Calculated properties

Within r2SCAN, orthorhombic Al$_2$W$_3$O$_{12}$ is found to have a volume of 15.4 Å³/atom.
Within DD-r2SCANH with spin-orbit coupling, RbCuZrSe$_3$ [Cmcm] (on the r2SCAN+rVV10 structure) is found to have a calculated least direct gap of 1.06 eV. Experimentally, it has a band gap of 0.95 eV (diffuse reflectance).
ScCl$_3$ [R-3] was studied in HSE06, where its lattice constant a equals 6.459 Å and its lattice constant c equals 20.892 Å. Experiment gives ScCl3 (R-3) a = 6.384, c = 17.78 Å (BiI3 type).
C15 HfCo$_2$ [Fd-3m] was studied in vdW-DF3-opt2, where its magnetic moment equals 0.19 μB/atom.
alpha-CoI$_2$ was studied in LAK, where its formation energy equals -0.30 eV/atom. Experiment gives it a formation enthalpy of -86 kJ/mol (298 K).
Within vdW-DF3-opt2, SrGa$_2$S$_4$ [Fddd] is found to have a volume of 23.2 Å³/atom.
Within r2SCAN-L, PbCuAsS$_3$ [Pmn2$_1$] is found to have a calculated band gap of 0.96 eV. In experiments on PbCuAsS3 (Pmn21), the band gap is 1.31 eV (orthorhombic).
Within rev-vdW-DF2, huntite-type YAl$_3$(BO$_3$)$_4$ is found to have an elastic constant C33 of 258 GPa, an elastic constant C44 of 68.6 GPa and an elastic constant C66 of 92.0 GPa. As measured, it has a C33 of 270.9 GPa (295 K, ultrasonic pulse-echo) and a C44 of 74.9 GPa (295 K, ultrasonic pulse-echo).
Cs$_2$Cd$_3$Te$_4$ [Ibam] was studied in r2SCAN, where its cohesive energy equals 2.41 eV per atom.
trigonal Cs$_3$Sb$_2$Cl$_9$ [P321] (on the r2SCAN+rVV10 structure) was studied in CAM-B3LYP, where its calculated least direct gap equals 5.57 eV. Measurements on Cs3Sb2Cl9 (orthorhombic beta phase, Pnma) find an optical gap of 2.98 eV (UV-vis diffuse reflectance).
orthorhombic YAlO$_3$ was studied in PBE0, where its isotropic shear modulus equals 126 GPa, its isotropic Young's modulus equals 314 GPa, its isotropic Poisson's ratio equals 0.251, its elastic constant C11 equals 321 GPa, its elastic constant C12 equals 140 GPa and its elastic constant C13 equals 131 GPa.
CuNb3O8 [P21/c] was studied in PBE0, where its lattice constant a equals 7.573 Å, its lattice constant b equals 5.041 Å, its lattice constant c equals 15.449 Å and its cell angle β equals 107.00 degrees. Experimentally, CuNb3O8 (P21/c) has a = 7.536 Å (powder X-ray diffraction, on the paper's own axes).
BaSO$_4$ [Pnma] was studied in LAK, where its bulk modulus equals 63 GPa. As measured, BaSO4 (Pnma) has a bulk modulus of 53 GPa (barite, isotropic polycrystalline average).
β-LiAl [Fd-3m] was studied in r2SCAN+D3, where its volume equals 15.5 Å³/atom.
Within r2SCAN, NbSe3 [P21/m] is found to have an isotropic shear modulus of 20.0 GPa, an isotropic Young's modulus of 49.4 GPa, an isotropic Poisson's ratio of 0.238, an elastic constant C11 of 31.7 GPa, an elastic constant C12 of 10.6 GPa and an elastic constant C13 of 16.4 GPa. In experiments on it, the Young's modulus is 250 GPa (298 K, along chain axis, vibrating reed).
Within MS2, ZnCr$_2$O$_4$ [Fd-3m] is found to have an isotropic shear modulus of 73.5 GPa, an isotropic Young's modulus of 196 GPa, an isotropic Poisson's ratio of 0.337, an elastic constant C11 of 276 GPa, an elastic constant C12 of 163 GPa and an elastic constant C13 of 163 GPa.